Calculated properties

r2SCAN+U run on CoCs₂Te₃O₁₂ (R-3m, #166) finished: bulk modulus = 124 GPa
r²SCAN run on Pt₃Ni₂Mn (P4/mmm, #123) finished: bulk modulus = 214 GPa
r²SCAN run on Ga₆AgSr (P4/mmm, #123) finished: bulk modulus = 62 GPa
r2SCAN+rVV10 run on InAsO₄ (Pbcn, #60) finished: bulk modulus = 191 GPa
r2SCAN+U run on CrFe₂O₄ (P4₁22, #91) finished: bulk modulus = 185 GPa
r²SCAN run on CuCr₂B₂ (I-4m2, #119) finished: bulk modulus = 213 GPa
r²SCAN run on Ga₂Zr₆C (P2₁/c, #14) finished: bulk modulus = 107 GPa
r2SCAN+rVV10 run on Al₂Ge₅O₁₃ (P-1, #2) finished: bulk modulus = 245 GPa
r²SCAN run on Co₂MnV (Fm-3m, #225) finished: bulk modulus = 188 GPa
r²SCAN run on CrAlZnS₄ (Imma, #74) finished: bulk modulus = 95 GPa
r²SCAN run on AlZnBaF₇ (C2/c, #15) finished: bulk modulus = 55 GPa
r²SCAN run on Rh₂Os₃NiTa₂ (P-4m2, #115) finished: bulk modulus = 311 GPa
r²SCAN run on SnGaSbO₆ (Cmmm, #65) finished: bulk modulus = 211 GPa
r2SCAN+rVV10 run on Sc₃₆NaAs₃₂Te₈ (C2/m, #12) finished: bulk modulus = 79 GPa
r2SCAN+rVV10 run on GeS₂ (P4₂/nmc, #137) finished: bulk modulus = 25 GPa [observed: GeS2 (amorphous): bulk modulus 13.5 GPa]
r²SCAN run on RaGe₄O₉ (Pna2₁, #33) finished: bulk modulus = 78 GPa
r²SCAN run on PtRhP (F-43m, #216) finished: bulk modulus = 236 GPa
r2SCAN+rVV10 run on Sr2YN2 (R-3m) finished: bulk modulus = 49 GPa
DFT-LDA run on AlScO₃ (R3c, #161) finished: bulk modulus = 201 GPa [observed: AlScO3 (Pnma): bulk modulus 218 GPa (isothermal equation of state from diffraction to 5.2 GPa)]
r²SCAN run on SiO₅S (C2/c, #15) finished: bulk modulus = 131 GPa
r²SCAN run on Pd₄NiBi₂Te₄ (P3m1, #156) finished: bulk modulus = 69 GPa
r²SCAN run on Ni₂CuSe₆ (P2₁/c, #14) finished: bulk modulus = 76 GPa
r²SCAN run on Cu₂La₃BaN₄ (Amm2, #38) finished: bulk modulus = 97 GPa
r2SCAN+rVV10 run on BaY4Ga5 (Cmcm) finished: bulk modulus = 39 GPa